Simulation summary

Task: estimate the DFT-PBEsol result for Rb3TeF (Pm-3m, No. 221).
Answer: static dielectric constant 10.2

Q: What does DFT-r2SCAN give for ScCaAgF6 (P3, No. 143) (remark: doubtful)?
A: The hole eff. mass (directional harmonic avg.) is 7.985 m0.

Q: What does DFT-HSE06 give for CuPdScGe2 (I-4m2, No. 119) (ε_biax = -1.2% in the (001) plane)?
A: The electronic density of states near the Fermi level (within about 0.2 eV) is 0.283 states/eV per atom, the energy relative to the unstrained structure is 1.619 meV per atom and the average in-plane stress (tensile positive) is -1.649 GPa.

Task: estimate the DFT-r2SCAN result for Cu2ScLa (Fm-3m, No. 225).
Answer: density 6.193 g/cm^3, average nearest-neighbor distance 3.003 Å, lattice parameter a 6.935 Å and Cu-site bond length averaged over the 8 nearest neighbours 3.003 Å

Q: What does PET-OMat-S (machine-learned potential) give for AgPt4MgSb (P4/mmm, No. 123)?
A: The volume is 17.7 Å³/atom.

Q: What does DD-RSH-CAM+SOC give for SnZrBa2O6 (Fm-3m, No. 225)?
A: The computed energy band gap is 7.27 eV.
When BaZr0.5Sn0.5O3 (alloy, Pm-3m) is measured, the band gap is 4.2 eV (UV-vis diffuse reflectance at room temperature).

Q: What does PET-MAD-S 1.6 (machine-learned potential) give for Nb2TaSi2 (P4/mbm, No. 127)?
A: The stiffness matrix element C44 is 97.62 GPa, the ν (Hill average) is 0.248, the v_L (polycrystal) is 5.925 km/s, the v_t (polycrystal) is 3.431 km/s and the elastic-constant Debye temperature T_D is 452.1 K.

Q: What does r2SCAN+rVV10 give for Cu2AuBiSe4 (I-42m)?
A: The volume is 24.4 Å³/atom.

Q: What does DFT-HSE06 give for MgCdZn2O4 (P3m1)?
A: The computed energy band gap is 1.91 eV.

Q: What does SevenNet-0 (machine-learned potential) give for Zn3Au2Cu (P4/mmm, No. 123) (remark: without LO-TO splitting)?
A: The highest-frequency Γ mode without LO–TO splitting is 155 1/cm.

Q: What does PET-OMAD-S (machine-learned potential) give for B5N3P2 (Imm2, No. 44)?
A: The Hill-averaged shear modulus G_H is 211.6 GPa, the isotropic Young's modulus in the Voigt–Reuss–Hill (VRH) scheme is 493.9 GPa, the ν (Hill average) is 0.167, the calculated Vickers hardness (empirical relation) is 31.95 GPa, the v_L (polycrystal) is 12.63 km/s and the v_t (polycrystal) is 7.987 km/s.

Q: What does SevenNet-l3i5+D3(BJ) (machine-learned potential) give for ZrLiNO (Pmmn, No. 59) (remark: without LO-TO splitting)?
A: The highest-frequency Γ mode without LO–TO splitting is 580 1/cm.

Task: estimate the r2SCAN+rVV10 result for Cd2HgZnTe4 (Pmm2).
Answer: electron effective mass m* 0.07 m0

Q: What does DFT (LDA) give for MgCu2SiS4 (I-42m) (+2.25% biaxial strain in the (001) plane, other dimensions held)?
A: The energy relative to the unstrained structure is 10.54 meV per atom and the average in-plane stress (tensile positive) is 4.181 GPa.

Task: estimate the DFT-PBEsol result for Al4Ga2SbAs5 (R3).
Answer: electron effective mass m* 0.07 m0

Q: What does r2SCAN0 give for SnSi9 (Imm2, No. 44) (remark: doubtful)?
A: The computed energy band gap is 1.48 eV.